Calculations on TiV2NbO8 in Cmmm with PET-OMat-S (machine-learned potential) yield a volume per atom of 11.1 Å³ per atom.

Calculations on RuCoNiSi6 in P3m1 (+1% biaxial strain in the (0001) plane) with PBEsol yield a unit cell dimension a of 3.842 angstrom, a c-axis length of 9.518 angstrom, a crystal density of 5.285 g cm⁻³, a mean distance to the closest neighbouring atom of 2.320 angstrom, a distance from silicon to the closest atom in its first coordination shell of 2.257 angstrom and a maximum distance from Si to its first-shell neighbors of 2.919 angstrom.

Calculations on Sr2ScTaO6 in P4/mmm with PBEsol (remark: doubtful) yield a directional harmonic mean hole mass ⟨1/m_h*⟩⁻¹ of 1.438 m_e.

With PBE, we obtain for zinc blende SnC a unit cell dimension a of 5.089 angstrom, a crystal density of 6.587 g cm⁻³, a mean distance to the closest neighbouring atom of 2.204 angstrom, a distance from carbon to the closest atom in its first coordination shell of 2.204 angstrom and a maximum distance from C to its first-shell neighbors of 2.204 angstrom.

With r2SCAN, we obtain for BaAg2SnS4 in I222 (+1% equibiaxial strain in (001)) a CBM effective mass of 0.31 m_e.

Calculations on PdPtNi6Si8 in Pm with vdW-DF-cx yield an electronic DOS in a window of about ±0.4 eV centered on the Fermi energy of 0.271 states/eV per atom.

Calculations on Ba2HfTe4 in I4/mmm (+1.6% biaxial strain in the (001) plane) with PET-OMat-S (machine-learned potential) yield an energy relative to the unstrained structure of 4.070 meV atom⁻¹ and an average in-plane stress (σ_xx + σ_yy)/2 (tensile > 0) of 1.027 GPa.

Calculations on InGa3O6 in Cm with PBE yield a CBM effective mass of 0.20 m_e.

Calculations on In3GaP4 in P-43m (under uniaxial strain of -3.6% in the [110] direction) with PBE+D3(BJ) yield an energy relative to the unstrained structure of 9.691 meV atom⁻¹ and a longitudinal stress in uniaxial tension (+) or compression (−) of -3.655 GPa.

Calculations on AlB2-type ZrB2 with r2SCAN yield an electronic DOS in a window of about ±0.2 eV centered on the Fermi energy of 0.102 states/eV per atom.

With PET-MAD-S 1.6 (machine-learned potential), we obtain for YAlO3 in R-3c (+1% biaxial strain in the (0001) plane) a volume per atom of 10.3 Å³ per atom. In experiments on unstrained YAlO3 (P63/mmc), the volume is 12.34 Å³/atom (diffraction).

With PBE, we obtain for spinel CuCr4FeS8 a ΔH_f of -0.65 eV/atom.

Calculations on AuAl in Cmmm with PBEsol yield a volume per atom of 16.5 Å³ per atom.

With r2SCAN, we obtain for rock salt ZrN in Fm-3m an electronic DOS in a window of about ±0.2 eV centered on the Fermi energy of 0.320 states/eV per atom and a ⟨v_F⟩ of 10.54 10⁵ m/s.

With LDA, we obtain for Li2Y in Fd-3m a ΔH_f of 0.12 eV/atom.

With PET-OMat-S (machine-learned potential), we obtain for Ga6AlAs6Sb in Cm (-1.6% equibiaxial strain in (001)) an energy relative to the unstrained structure of 4.380 meV atom⁻¹ and an average in-plane stress (σ_xx + σ_yy)/2 (tensile > 0) of -1.829 GPa.

With PBE, we obtain for Pb3STe2 in I4/mmm (remark: doubtful: it includes the strain energy of another functional's geometry) a ΔH_f of -0.39 eV/atom.

With PET-MAD-S 1.6 (machine-learned potential), we obtain for NbSbBr in R3m (remark: doubtful: it includes the strain energy of another functional's geometry) a ΔH_f of -0.44 eV/atom.

With PET-MAD-S 1.6 (machine-learned potential), we obtain for cubic GeTe in Fm-3m a Voigt–Reuss–Hill shear modulus of 37.46 GPa, a Hill-averaged Young's modulus of 89.64 GPa and a ΔE relative to R3m of 23.45 meV atom⁻¹. Experiment gives GeTe (R3m) a shear modulus of 20 GPa (resonant ultrasound spectroscopy at room temperature) and a Young's modulus of 50.9 GPa (resonant ultrasound spectroscopy at room temperature).

With PBE, we obtain for GeSi4 in R3m (strained +1.12% in shear between [11-20] and [1-100]) a theoretical E_g of 0.47 eV. In the lab, Si0.8Ge0.2 (alloy, amorphous) shows an optical gap of 1.62 eV (film, hydrogenated (a-Si1-xGex:H), glow discharge).

Calculations on Nb4AsP3 in C2 (+0.8% equibiaxial strain in (001)) with r2SCAN yield an electronic DOS in a window of about ±0.2 eV centered on the Fermi energy of 0.118 states/eV per atom, an energy relative to the unstrained structure of 2.515 meV atom⁻¹ and an average in-plane stress (σ_xx + σ_yy)/2 (tensile > 0) of 3.279 GPa.

Calculations on HgZnTe2 in R3m with PBE yield a unit cell dimension a of 4.534 angstrom, a c-axis length of 22.27 angstrom, a crystal density of 6.549 g cm⁻³ and a mean distance to the closest neighbouring atom of 2.730 angstrom.

With PBE, we obtain for TiTaNb2Co8 in P3m1 a theoretical E_g of 0.00 eV.

Calculations on TaPtS4 in P2/m (at 6 GPa) with PBE+D3(BJ) yield an electronic DOS in a window of about ±0.2 eV centered on the Fermi energy of 0.586 states/eV per atom.